crystal  symmetry  system  theory  remark  formation energy [eV/atom]  observed
ZnGeN2  R3m, #160  -  WC  doubtful: it includes the strain energy of another functional's geometry  -0.3  -
Co2AsI  P-6m2  -  DFT-PBEsol  -  0.1  -
As2Se3  P21/c, #14  sheet, 1L  SevenNet-0+D3(BJ) (machine-learned potential)  doubtful: it relaxed to a cell whose proportions differ from the given one's by over 8%  0.0  -
CrPSe4  C2/m, #12  sheet, 1L  DFT (LDA)  doubtful: it includes the strain energy of another functional's geometry  -0.2  -
MoNbSe4  Cm, #8  sheet, 1L  PBE+D3(BJ)  -  -0.6  -
marcasite-type OsP2  Pnnm, #58  -  AM05  doubtful: it includes the strain energy of another functional's geometry  -0.6  formation enthalpy = -31.5 kcal/mol (298 K)
Cs2FCl  P4/mbm, #127  -  DFT-PBEsol  -  -2.3  -
GeBi2Te4  R3m, #160  sheet, 1L  rev-vdW-DF2  -  -0.1  -
IrPtCu2Al8  P422  -  DFT-PBE  doubtful: it includes the strain energy of another functional's geometry  -0.4  -
CrB-type CaSi  Cmcm, #63  -  DFT (r2SCAN)  doubtful: it includes the strain energy of another functional's geometry  -0.6  formation enthalpy = -99.21 kJ/mol (powder, 298 K, Knudsen effusion mass spectrometry and microbalance)
GaAl2InO6  R3  -  DFT-PBEsol  -  -2.4  -
ordered Hf0.25Zr0.5Ti0.25N  P2/m, #10  -  PET-OMAD-S (machine-learned potential)  -  -1.9  -